{"compound": "Li2Mg2BiAs", "space_group": "P2_1/m, #11", "system": "superlattice with 4/4 periodicity", "method": "DFT (PBEsol)", "formation energy [eV per atom]": -0.5}
{"compound": "CoPd2Ni2", "space_group": "R3m, #160", "method": "r2SCAN meta-GGA", "net magnetic moment μ [μB/atom]": 0.8}
{"compound": "cubic SrTaO3", "method": "DFT (PBEsol)", "atomic volume [Å^3/atom]": 13}
{"compound": "SnZnSe2", "system": "freestanding sheet, double layer, interlayer rotation 180°, Se–Se eclipsed across the interface", "method": "PBE+D3(BJ)", "remark": "doubtful", "VBM depth below vacuum [eV]": 6.1}
{"compound": "titanium nitride", "space_group": "P6_3/mmc, #194", "measured": "TiN (Fm-3m): volume 9.49 Å³/atom (diffraction)", "method": "r2SCAN meta-GGA", "atomic volume [Å^3/atom]": 10}
{"compound": "CoPtNi2Cu2", "space_group": "P3m1, #156", "system": "superlattice with 1/1 periodicity", "method": "PET-OMat-S (machine-learned potential)", "formation energy [eV per atom]": 0.0}
{"compound": "ZrSnSe4", "space_group": "P3m1, #156", "method": "DFT-LDA", "remark": "doubtful: the gap is so narrow that the bands may be inverted", "CBM effective mass [m₀]": 0.40}
{"compound": "ScInGa2O6", "space_group": "P-6m2, #187", "system": "superlattice with 2/2 periodicity", "method": "MACE-MPA-0 (machine-learned potential)", "atomic volume [Å^3/atom]": 12}
{"compound": "WMo3", "space_group": "P4/mmm", "method": "PBE+SOC", "remark": "doubtful: it includes the strain energy of another functional's geometry", "formation energy [eV per atom]": 0.0}
{"compound": "SiGeC6", "space_group": "P-4m2", "system": "1 + 1 superlattice", "method": "DFT (PBE)", "total (electronic + ionic) dielectric constant": 9}
{"compound": "ordered Al0.5Ga0.5Sb0.25As0.75", "space_group": "P3m1, #156", "system": "superlattice with 4/4 periodicity", "method": "DFT (PBEsol)", "computed energy band gap [eV]": 0.0}
{"compound": "boron phosphide", "system": "freestanding sheet, bilayer, one layer rotated by 180°, B at the hollow site", "method": "GFN1-xTB (tight binding)", "binding energy per unit area between the two layers [J/m²]": 0.748}